Computed values

When ilmenite AgSbO3 [R-3] is calculated with HSE06, the calculated minimum vertical gap between the valence and conduction bands is 1.83 eV. Experimentally, AgSbO3 (Fd-3m) has an optical gap of 2.3 eV (at room temperature, by spectroscopic ellipsometry, on a polished pressed pellet).
When monoclinic NaOTl [#11] is calculated with r2SCAN+rVV10, the calculated minimum vertical gap between the valence and conduction bands is 2.08 eV.
We ran HSE06+D3 on NaScSe2 [R-3m] and found that its calculated minimum vertical gap between the valence and conduction bands is 3.04 eV, its density is 4.35 g/cm3 and its E_compound − E_competing phases is -160 meV atom⁻¹.
When tetragonal AsFSrZn [#129] is calculated with r2SCAN+rVV10, the calculated minimum vertical gap between the valence and conduction bands is 1.06 eV.
When trigonal O₂SY₂ is calculated with HSE06, the calculated minimum vertical gap between the valence and conduction bands is 4.37 eV, the density is 4.92 g/cm3 and the E_compound − E_competing phases is -96 meV atom⁻¹. When it is measured, the density is 4.9 g/cm³ (hexagonal).
We ran r2SCAN on rhombohedral CaGe₂MgO₆ [#146] and found that its calculated minimum vertical gap between the valence and conduction bands is 4.75 eV.
When CsSnF5 [Cm] is calculated with r2SCAN, the calculated minimum vertical gap between the valence and conduction bands is 4.35 eV.
When tetragonal AgBr₂Na [#123] is calculated with HSE06, the calculated minimum vertical gap between the valence and conduction bands is 3.94 eV.
We ran HSE06 on rhombohedral AlGaSe₂ [#160] and found that its calculated minimum vertical gap between the valence and conduction bands is 2.38 eV.
We ran HSE06 on CuAlBr4 [P-42c] and found that its calculated minimum vertical gap between the valence and conduction bands is 4.11 eV. In experiments on it, the optical gap is 4.39 eV (powder, diffuse reflectance onset).
When CuAu-ordered AlCuSe₂ [#115] is calculated with HSE06, the calculated minimum vertical gap between the valence and conduction bands is 1.90 eV, the density is 4.72 g/cm3 and the E_compound − E_competing phases is 15 meV atom⁻¹. In the lab, AlCuSe2 (I-42d) shows a band gap of 2.7 eV. In the lab, AlCuSe2 (chalcopyrite, I-42d) shows a density of 4.7 g/cm³.
When tetragonal AlF₄Tl [#123] is calculated with HSE06, the calculated minimum vertical gap between the valence and conduction bands is 5.51 eV.
We ran HSE06 on orthorhombic AsCs₂GeSb [#55] and found that its calculated minimum vertical gap between the valence and conduction bands is 1.43 eV.
We ran HSE06 on LiRaBr3 [R-3c] and found that its calculated minimum vertical gap between the valence and conduction bands is 4.96 eV.
We ran HSE06 on rhombohedral KN₃ [#166] and found that its calculated minimum vertical gap between the valence and conduction bands is 6.07 eV.
We ran HSE06 on NaTa(BO3)2 [R-3c] and found that its calculated minimum vertical gap between the valence and conduction bands is 5.97 eV and its calculated Eg^SOC is 5.67 eV.